[MACE-MPA-0 (machine-learned potential)] InGaB3Sb5 [Cm, #8] (remark: without LO-TO splitting): maximum zone-center phonon frequency (no LO-TO splitting) = 415 cm⁻¹
[DFT-HSE06] chalcopyrite copper aluminum telluride, (100) plane strained biaxially by +1.5% (remark: without LO-TO splitting): maximum zone-center phonon frequency (no LO-TO splitting) = 322 cm⁻¹
[DFT-PBEsol] BeZn3Se4 [Pm], +1.6% biaxial strain in the (010) plane (remark: without LO-TO splitting): maximum zone-center phonon frequency (no LO-TO splitting) = 460 cm⁻¹
[SevenNet-l3i5 (machine-learned potential)] hexagonal Mn3Sn (remark: without LO-TO splitting): maximum zone-center phonon frequency (no LO-TO splitting) = 245 cm⁻¹
[DFT-PBEsol] LuHfZr2N [P4/mmm, #123] (remark: without LO-TO splitting): maximum zone-center phonon frequency (no LO-TO splitting) = 490 cm⁻¹
[optPBE-vdW] black phosphorus (P), [100], [001] shear strain component = +4.5% (remark: without LO-TO splitting): maximum zone-center phonon frequency (no LO-TO splitting) = 454 cm⁻¹; vs experiment: unstrained P (orthorhombic A17 black phosphorus, Cmce): highest zone-centre phonon = 467 cm⁻¹ (Raman)
[DFT-HSE06] RbNa2H3 [Immm, #71], +0.75% [001] uniaxial strain (remark: without LO-TO splitting): maximum zone-center phonon frequency (no LO-TO splitting) = 876 cm⁻¹
[DFT-r2SCAN] In3Ga2P2As3 [C2, #5], lattice fixed to that of In3Ga2P2Sb3 (remark: without LO-TO splitting): maximum zone-center phonon frequency (no LO-TO splitting) = 282 cm⁻¹
[DFT-r2SCAN] Li2AgBiBr6 [R3, #146] (remark: without LO-TO splitting): maximum zone-center phonon frequency (no LO-TO splitting) = 224 cm⁻¹
[PET-OMat-S (machine-learned potential)] NbB4 [Immm, #71] (remark: without LO-TO splitting): maximum zone-center phonon frequency (no LO-TO splitting) = 779 cm⁻¹
[DFT-PBEsol] Mg5S4Te [I-4m2], +2.25% biaxial strain in the (001) plane (remark: without LO-TO splitting): maximum zone-center phonon frequency (no LO-TO splitting) = 362 cm⁻¹
[DFT-r2SCAN] Cs2KAlCl6 [Fm-3m, #225] (remark: without LO-TO splitting): maximum zone-center phonon frequency (no LO-TO splitting) = 337 cm⁻¹
[DFT-r2SCAN] Ca2Pt2Cd [Immm, #71] (remark: without LO-TO splitting): maximum zone-center phonon frequency (no LO-TO splitting) = 219 cm⁻¹
[DFT (LDA)] Ti3SeO5 [P31m, #157] (remark: without LO-TO splitting): maximum zone-center phonon frequency (no LO-TO splitting) = 637 cm⁻¹
[DFT-PBEsol] MgGe2O5 [Cmcm] (remark: without LO-TO splitting): maximum zone-center phonon frequency (no LO-TO splitting) = 838 cm⁻¹
[DFT-PBEsol] Sn3GeSe4 [Cm], at 0.5 GPa (remark: without LO-TO splitting): maximum zone-center phonon frequency (no LO-TO splitting) = 226 cm⁻¹
[DFT-PBEsol] Ag5Sn [R32, #155], (10-10) plane strained biaxially by +1.2% (remark: without LO-TO splitting): maximum zone-center phonon frequency (no LO-TO splitting) = 158 cm⁻¹
[r²SCAN+rVV10] HfMoSe2Te2 [P-3m1, #164], lattice fixed to that of HfZrSe2Te2 (remark: without LO-TO splitting): maximum zone-center phonon frequency (no LO-TO splitting) = 231 cm⁻¹
[DFT-PBEsol] Ba3Ca2SnS6 [C2, #5], lattice fixed to that of Ba3Pb2SnS6 (remark: without LO-TO splitting): maximum zone-center phonon frequency (no LO-TO splitting) = 244 cm⁻¹
[DFT-HSE06] LaLuV2O8 [I-4m2, #119], lattice fixed to that of LuInV2O8 (remark: without LO-TO splitting): maximum zone-center phonon frequency (no LO-TO splitting) = 1031 cm⁻¹
[PET-OMAD-S (machine-learned potential)] stannite silver zinc tin sulfide (remark: without LO-TO splitting): maximum zone-center phonon frequency (no LO-TO splitting) = 329 cm⁻¹
[DFT-PBEsol] InGa5P6 [R3, #146] (remark: without LO-TO splitting): maximum zone-center phonon frequency (no LO-TO splitting) = 379 cm⁻¹
[DFT-PBEsol] Ti4ZnInO2 [P-6m2] (remark: without LO-TO splitting): maximum zone-center phonon frequency (no LO-TO splitting) = 497 cm⁻¹
[MACE-MPA-0 (machine-learned potential)] hexagonal Ni3Sn, +1.2% [1-100] uniaxial strain (remark: without LO-TO splitting): maximum zone-center phonon frequency (no LO-TO splitting) = 238 cm⁻¹